chalcopyrite ZnGeP₂ [No. 122] | DFT (PBEsol) | calculated energy gap 1.07 eV [measured: band gap = 2.0 eV (single crystal, absorption edge and electroreflectance)]
triclinic ordered GaSe₀.₇₅S₁.₂₅ [No. 1], -2.4% biaxial strain in the (001) plane | DFT (PBEsol) | calculated energy gap 0.98 eV
tetragonal TiSi₂C₃ [No. 119], +0.75% uniaxial strain along [001] | HSE06 hybrid DFT | calculated energy gap 1.65 eV
trigonal IrAg₂CuAl₄ [No. 156], +1.6% uniaxial strain along [11-20] | HSE06 hybrid DFT | calculated energy gap 0.00 eV
rhombohedral In₃GaS₃Se₃ [No. 146], -3% biaxial strain in the (0001) plane, other dimensions held | SCAN | calculated energy gap 0.19 eV
orthorhombic Zn₂HgS₃ [No. 24] | DFT (PBEsol) | calculated energy gap 0.28 eV
Au2SnTe3 [Cmc21] | DFT-LDA (remark: doubtful: the cells may differ in a second way, such as a distortion that only some of them made, so their differences needn't come from the stated change) | calculated energy gap 0.00 eV
monoclinic Cu₂ZnSiO₄ [No. 12] | PBE0 | calculated energy gap 3.35 eV
rhombohedral YAsO₃ [No. 160], on the lattice of InAsO3 | rSCAN | calculated energy gap 4.66 eV
orthorhombic ordered Mg₀.₇₅Hg₀.₂₅S [No. 65] | r2SCAN meta-GGA | calculated energy gap 0.62 eV
tetragonal BeCu₂SnTe₄ [No. 121] | HSE06 hybrid DFT (remark: doubtful) | calculated energy gap 0.49 eV
monoclinic GaB₃P₄ [No. 8] | DFT (PBEsol) | calculated energy gap 0.25 eV
B4AlPSb4 [R3m] | DFT (PBEsol) | calculated energy gap 0.00 eV
trigonal ordered Ge₀.₇₅Si₀.₂₅ [No. 156] | HSE06 hybrid DFT | calculated energy gap 0.59 eV
trigonal Cd₂HgZn₃S₆ [No. 156], +2% biaxial strain in the (10-10) plane, other dimensions held | HSE06 hybrid DFT | calculated energy gap 1.71 eV
triclinic H₂AlCl₅ [No. 1] | HSE06+D3(BJ) | calculated energy gap 6.82 eV
SnPtS4 [P-3m1], at 1 GPa | HSE06+D3(BJ) | calculated energy gap 1.47 eV
MnHgCl2 [C2/m] | PBEsol+DMFT | calculated energy gap 1.88 eV
orthorhombic Ti₆C [No. 65], on the lattice of Ti6O | HSE12 | calculated energy gap 0.00 eV
orthorhombic LaCo₂Sb₂ [No. 69] | HSE06 hybrid DFT (remark: doubtful: it relaxed to a cell whose proportions differ from the given one's by over 8%) | calculated energy gap 0.00 eV
orthorhombic GaVO₄ [No. 63], on the lattice of AlVO4 | HSE06 hybrid DFT | calculated energy gap 4.84 eV
B2 CaTe, at 1.5 GPa | r2SCAN meta-GGA | calculated energy gap 0.17 eV [measured: CaTe (Fm-3m) at ambient pressure: optical gap = 4.1 eV]
rhombohedral CaCu₄As₂ [No. 166], +2.25% shear strain between [0001] and [1-100] | HISS | calculated energy gap 0.00 eV
alpha-PbBiVO₅, -1.5% uniaxial strain along [001] | optB86b-vdW | calculated energy gap 2.77 eV
orthorhombic Pd₃Cu₂Ge [No. 65] | r2SCAN meta-GGA | calculated energy gap 0.00 eV
tetragonal V₅Cr [No. 123] | LDA+SOC | calculated energy gap 0.00 eV
trigonal HfZr₂MoN₄ [No. 156] | DFT (PBEsol) | calculated energy gap 0.00 eV
LiO [P-6m2], +3% shear strain between [0001] and [11-20] | DFT-LDA | calculated energy gap 1.55 eV [measured: unstrained LiO (P63/mmc): optical gap = 3.0 eV (powder, 295 K, UV/Vis diffuse reflectance)]
tetragonal MnCo₅P [No. 123] | PBEsol+DMFT | calculated energy gap 0.00 eV
Mg2MnHf3Ir6 [Immm] | HSEsol | calculated energy gap 0.00 eV
trigonal Ir₃P₃I₅Cl [No. 157] | r2SCAN+rVV10 | calculated energy gap 0.26 eV
monoclinic La₃YAl₄S₁₂ [No. 6] | DSH | calculated energy gap 3.38 eV